First-principles data

Compound	Symmetry	System	Functional	Remark	Result	expt.
Na2TeO3	P21/c	S substituting for O (site 3 of 3), 1 in 24	DFT (r2SCAN)	doubtful: the cell isn't fully relaxed	calculated widest band gap in the vicinity of the Fermi level 3.466 eV; calculated gap between the highest occupied and lowest unoccupied levels 3.466 eV	-
monoclinic lithium thallium mercury telluride LiTlHgTe₂(001) surface	C2/m	9.1 Å film	N12	-	E_vac − E_CBM 3.1 eV	-
hexagonal Ti-Nb-Zn compound TiNb₂Zn₆	P6/mmm	-	DFT (r2SCAN)	-	average DOS within approximately ±0.2 eV of the Fermi level 0.481 states/eV per atom	-
trigonal In₃Al₃P₄As₂	P3m1	neutral P vacancy (site 3 of 4), 36-atom cell	hybrid DFT (HSE06)	doubtful	cell spin magnetic moment 1 μ_B	-
monoclinic CaBiS₂Cl(100) surface	C2/m	13.2 Å film	hybrid DFT (HSE06)	-	calculated band gap Eg 2.0 eV	-
tetragonal Sr-Au compound Sr₂Au	I4/mcm	Cu substituting for Au, 1 in 8	DFT (r2SCAN)	-	unit-cell parameter a 7.656 angstrom; lattice parameter c 7.337 angstrom; ⟨dNN⟩ (dopant site, 10-fold coordination) 3.396 angstrom; volume change per atom -0.131 %	-
orthorhombic Sc₅AgSe₄S₄	Imm2	-	hybrid DFT (HSE06)	-	alloy formation enthalpy from the F4̄3m parent compounds Sc₅AgS₈ and Sc₅AgSe₈ 5.193 meV/atom	-
orthorhombic Sr-Ca-Au compound Sr₂CaAu	Cmcm	Y substituting for Ca, 1 in 6	DFT-PBEsol	-	substitution energy E_sub 0.5 eV	-
rhombohedral Au-Cu-Sn compound Au₆CuSn₁₂	R3̄	-	DFT (r2SCAN)	-	unit-cell parameter a 12.13 angstrom; lattice parameter c 11.44 angstrom; crystal density 9.130 g/cm3; average nearest-neighbor distance ⟨dNN⟩ 2.714 angstrom; smallest interatomic separation 2.646 angstrom	-
monoclinic nickel(II) tungstate (NiWO₄)	P2₁/c	(010) surface, 7.0 Å film	DFT (r2SCAN)	-	E_vac − E_CBM 5.8 eV	-
HfZr3O	R-3m	N substituting for O, 1 in 7	DFT (r2SCAN)	-	average DOS within approximately ±0.4 eV of the Fermi level 0.748 states/eV per atom	-
tetragonal YTOS (Y₂Ti₂O₅S₂)	I4/mmm	(101) surface, 7.4 Å film	r²SCAN+rVV10	-	calculated lowest direct bandgap 1.514 eV	bulk Y2Ti2O5S2 (Ruddlesden-Popper type layered perovskite, tetragonal, I4/mmm): band gap = 1.9 eV (powder, UV-vis diffuse reflectance spectroscopy)
V6Cr2Mo3In	Immm	-	DFT (r2SCAN)	-	crystal density 8.023 g/cm3; average nearest-neighbor distance ⟨dNN⟩ 2.558 angstrom; unit-cell parameter a 4.304 angstrom; b lattice parameter 6.111 angstrom; lattice parameter c 12.79 angstrom; average distance from Cr to its 8 nearest neighbors 2.575 angstrom	-
cubic francium tungsten bromide Fr₂WBr₆	Fm3̄m	-	DFT-PBEsol	-	frequency of the lowest Γ-point optical mode (negative values denote imaginary frequencies) 37.06 cm^-1	-
rhombohedral hafnium tantalum carbide Hf₂Ta₂C₃	R3m	neutral antisite Ta on the Hf sublattice (3-fold site), 28-atom cell, from the pure elements	hybrid DFT (HSE06)	doubtful: it includes the strain energy of another functional's geometry	formation energy 0.3 eV	-
V4Cr3Ga	P4/mmm	neutral Cr vacancy (site 1 of 3), 32-atom cell	DFT (r2SCAN)	-	average DOS within approximately ±0.4 eV of the Fermi level 0.818 states/eV per atom	-
orthorhombic Fe-Pt compound Fe₅Pt₃	Cmmm	neutral antisite Fe on the Pt sublattice (next to 8 Fe and 4 Pt), 32-atom cell	r²SCAN+rVV10	-	average DOS within approximately ±0.4 eV of the Fermi level 0.698 states/eV per atom; electron spin polarization in an energy window around EF -62.89 %; cell spin magnetic moment 67.77 μ_B; largest local magnetic moment (spin contribution) 3.185 μ_B	-
Bi2Pd	Fm-3m	(110) surface, 7.2 Å film	DFT-PBEsol	-	average DOS within approximately ±0.2 eV of the Fermi level 0.478 states/eV per atom	-
BaRh6Ge4	P-6m2	neutral N interstitial, 33-atom cell	DFT (r2SCAN)	-	displacement d_max of the most displaced host atom 0.321 angstrom	-
monoclinic ordered In₀.₅Al₀.₅P	Pm	Se substituting for P (site 1 of 6), 1 in 12	WC	-	calculated widest band gap in the vicinity of the Fermi level 1.175 eV; calculated gap between the highest occupied and lowest unoccupied levels 0.000 eV	In0.5Al0.5P (alloy, F-43m): smallest direct gap = 2.69 eV (film, 5 K)
luzonite Cu₃AsS₄	-	-	r²SCAN+rVV10	-	average DOS within approximately ±0.4 eV of the Fermi level 0.170 states/eV per atom	-
orthorhombic barium magnesium lanthanum oxide BaMgLa₂O₅	Immm	Sr substituting for Ba, 1 in 5	DFT (r2SCAN)	-	calculated widest band gap in the vicinity of the Fermi level 3.275 eV; calculated gap between the highest occupied and lowest unoccupied levels 3.275 eV	-
Nb2Tl5S4Br9	C2/m	Pb substituting for Tl (6-fold site), 1 in 10	MACE-MPA-0 (machine-learned potential)	-	substitution energy E_sub 0.2 eV	-
monoclinic Hg₂Zn₃S₄Se	Cm	Sb substituting for S (site 3 of 4), 1 in 20	optPBE-vdW	doubtful: it includes the strain energy of another functional's geometry	substitution energy E_sub 2.3 eV	-
Ni-Cu-Al compound NiCu₂Al₂	-	(0001) thin film, about 10 Å thick (on the ordered crystal's own axes), with In for the outermost Al	hybrid DFT (HSE06)	-	calculated band gap Eg 0.0 eV	-
trigonal silver manganese selenide AgMnSe₂(101̄0) surface	P3̄m1	13.0 Å film	DFT-PBEsol	-	vacuum work function 5.1 eV	-
tetragonal Sr-Rh-Ga compound SrRh₂Ga₂(100) surface	I4/mmm	8.6 Å film	DFT (LDA)	doubtful: it includes the strain energy of another functional's geometry	surface energy σ 1.6 J/m^2	-
monoclinic titanium niobium carbide TiNb₂C₂	C2/c	P substituting for C, 1 in 12	DFT (r2SCAN)	-	average DOS within approximately ±0.4 eV of the Fermi level 0.512 states/eV per atom	-
tetragonal barium lanthanum titanium oxide Ba₃LaTi₄O₁₂	P4/mmm	Sr substituting for Ba (site 2 of 3), 1 in 6	r²SCAN+rVV10	-	substitution energy E_sub -0.3 eV	-
orthorhombic Hf-Sc-Pt-Ag compound HfSc₂Pt₂Ag₃	Amm2	-	DFT (r2SCAN)	-	average DOS within approximately ±0.4 eV of the Fermi level 0.541 states/eV per atom; Voigt–Reuss–Hill shear modulus 48.49 GPa; Hill-averaged Young's modulus 127.7 GPa; alloy formation enthalpy from the P6̄2m parent compounds Sc₃Pt₂Ag₃ and Hf₃Pt₂Ag₃ -5.051 meV/atom; νH 0.317; aggregate compressional wave velocity VP 4.091 km/s	-
monoclinic GaAl₃N₃P	Cm	Mg substituting for Al (site 4 of 6), 1 in 18	DFT-PBEsol	-	average DOS within approximately ±0.4 eV of the Fermi level 0.074 states/eV per atom	-
monoclinic cadmium mercury zinc sulfide Cd₃Hg₂Zn₂S₇	Cm	-	DFT-PBEsol	-	calculated widest band gap in the vicinity of the Fermi level 0.277 eV; calculated gap between the highest occupied and lowest unoccupied levels 0.277 eV	-